Calculated properties

Q: What does GW (G0W0@r²SCAN) give for post-perovskite MgGeO₃?
A: The calculated widest gap near the Fermi level is 5.491 eV and the calculated gap between filled and empty levels is 5.491 eV.
In the lab, MgGeO3 (Pbca) shows an optical gap of 5.68 eV (polycrystal, 295 K, diffuse reflectance).

Task: estimate the N12-SX result for LiBeAs (space group P6₃mc, #186).
Answer: calculated widest gap near the Fermi level 1.879 eV and calculated gap between filled and empty levels 1.879 eV

Q: What does HSE06 give for TiSn₂O₆ (space group P4₂/mnm, #136)?
A: The calculated widest gap near the Fermi level is 3.575 eV and the calculated gap between filled and empty levels is 3.575 eV.

Q: What does r²SCAN0 give for Fe substituting for Pb in alpha-PbO2 (space group Pbcn) (1 in 8) (remark: doubtful: the moment doesn't fit the electron count, so bands are partly filled on this k-mesh)?
A: The calculated widest gap near the Fermi level is 0.775 eV, the calculated gap between filled and empty levels is 0.000 eV, the net spin moment of the cell is 2.75 μB and the largest spin moment on one atom is 2.829 μB.
Experimentally, undoped PbO2 (β, P42/mnm) has an optical gap of 1.7 eV.